Simulation summary

Tersoff (force field) run on zinc-blende Si0.5Ge0.5 (space group F-43m), (110)-plane biaxial strain: +3.6% finished: cell volume per atom = 22.4 Å³/atom
MACE-MPA-0 (machine-learned potential) run on ScTiO3 (space group R3m) finished: cell volume per atom = 12.6 Å³/atom
MACE-MPA-0 (machine-learned potential) run on AgH (space group P63mc) finished: cell volume per atom = 11.5 Å³/atom
PBEsol run on TiW2Ge3Si3 (space group Cm) finished: cell volume per atom = 14.3 Å³/atom
PBEsol run on Ti2WCoSi4 (space group Pm) finished: cell volume per atom = 13.6 Å³/atom
RPBE run on ordered CuIn0.5Al0.5O2 (space group C2/m), (001)-plane biaxial strain: +0.5% finished: cell volume per atom = 12.7 Å³/atom
SevenNet-0 (machine-learned potential) run on AlSb finished: cell volume per atom = 30.2 Å³/atom [measured: volume = 28.86 Å³/atom (diffraction)]
MACE-MPA-0 (machine-learned potential) run on Ta6MnCoC8 (space group C2/m), (100)-plane biaxial strain: -1% finished: cell volume per atom = 10.2 Å³/atom
PBEsol run on ScInGa2O6 (space group R3) finished: cell volume per atom = 10.8 Å³/atom
PBE run on ordered In0.75Ga0.25As (space group P-43m) finished: cell volume per atom = 28.1 Å³/atom
WC run on ScGa2AlO6 (space group R3) finished: cell volume per atom = 10.0 Å³/atom
PET-MAD-S 1.6 (machine-learned potential) run on NiCu2 (space group Fm-3m) finished: cell volume per atom = 13.2 Å³/atom